Simulation summary

Measurements on unstrained ZnSnO3 (R-3) find a band gap of 3.7 eV (powder, optical absorption). We ran HSE06 on ilmenite-type ZnSnO3 (uniaxial strain ∥ [0001]: +3.6%, transverse dimensions constant) and found that its calculated band-gap energy is 3.27 eV.
When CdHgSeTe (space group R3m) (+3% biaxial strain in the (0001) plane) is calculated with r²SCAN, the strain energy is 13.43 meV atom⁻¹ and the average in-plane normal stress (+ tensile, − compressive) is 2.155 GPa.
We ran SevenNet-0 (machine-learned potential) on Zr6Cr3Ir2Pd (space group Cmmm) and found that its average volume per atom is 17.5 Å³/atom.
When RbCl2F (space group P4/mmm) ([100] axis strained uniaxially by +0.5%) is calculated with BEEF-vdW (remark: without LO-TO splitting), the top zone-centre optical mode is 422 1/cm.
We ran MS-B86bl on Ga3AlN2As2 (space group R3m) (in the unit cell of Ga3AlN2P2) and found that its density of electronic states g(E) within roughly 0.2 eV on either side of the Fermi level is 0.105 states/eV per atom.
We ran r²SCAN on MgYAg2 (space group Fm-3m) and found that its EPC constant λ is 0.570 and its electronic mean free path at T = 300 K is 4.847 nm.
We ran PET-MAD-S 1.6 (machine-learned potential) on W4Si3Ge (space group C2/m) and found that its bulk modulus is 183 GPa.
We ran PBEsol+D3(BJ) on CsRbLi4F6 (space group Cmmm) (remark: doubtful) and found that its directional harmonic mean hole mass ⟨1/mh*⟩⁻¹ is 1.269 m0.
We ran PBEsol on Ti2MoVN4 (space group P3m1) (in the unit cell of Cr2MoVN4) and found that its density of electronic states g(E) within roughly 0.2 eV on either side of the Fermi level is 0.593 states/eV per atom.
When PdAg5 (space group Cmmm) (+2.4% (100) biaxial strain, out-of-plane dimension fixed) is calculated with PET-MAD-S 1.6 (machine-learned potential) (remark: without LO-TO splitting), the top zone-centre optical mode is 145 1/cm.
When Ni5Ag (space group Cmmm) (in the unit cell of Ni5In) is calculated with PBEsol, the lowest zone-center optical phonon frequency (negative if imaginary) is 129.3 1/cm.
When BaCdOPo (space group P63mc) ((10-10) biaxial strain, ε = +0.75%) is calculated with r²SCAN (remark: without LO-TO splitting), the top zone-centre optical mode is 489 1/cm.
We ran PBEsol on ScPtNiZn (space group I-4m2) and found that its Debye temperature ΘD from the average sound velocity is 318.1 K.
When eta-AuSn4 (space group Ccce) ([100] axis strained uniaxially by -3%) is calculated with MVS, the density of electronic states g(E) within roughly 0.2 eV on either side of the Fermi level is 0.370 states/eV per atom.
When Mo8FeW (space group P-1) is calculated with PBEsol (remark: not the ground state; without LO-TO splitting), the top zone-centre optical mode is 267 1/cm.
When HgMgSe2 (space group Pmc21) (+2.4% biaxial strain in the (001) plane) is calculated with vdW-DF3-opt1, the average volume per atom is 28.4 Å³/atom.